formula; space group; case; measured; theory; theoretical band gap [eV]
barium carbonate; R3m; +1% biaxial strain in the (0001) plane, other dimensions held; -; DFT (PBEsol); 4.51
Rb3LuBrCl5; P1; -; -; r2SCAN meta-GGA; 5.44
monoclinic aluminum orthoniobate; -; +1.5% uniaxial strain along [010]; -; HSE06 hybrid DFT; 5.07
Ag2GeTe3; Cmc21; -; Ag2GeTe3 (phase not stated): band gap 0.25 eV (electrical); r2SCANh; 0.71
chalcopyrite silver indium disulfide; -; -; band gap 1.87 eV (300 K); TM; 0.54
BeS; P42/mnm; +4.5% biaxial strain in the (001) plane; unstrained BeS (F-43m): band gap 5.5 eV; HSE06 hybrid DFT; 4.40
ZnIn2 intermetallic; I4/mcm; -; -; HSE06 hybrid DFT; 0.00
Na2Al2SeS3; P1; -; -; DFT (PBEsol); 3.09